Calculated properties

PET-MAD-S 1.6+D3(BJ) (machine-learned potential) gives orthorhombic Sb2Se3 (space group Pnma) a volume per atom of 27.9 Å³/atom. In the lab, Sb2Se3 (Pnma) shows a volume of 26.92 Å³/atom (diffraction).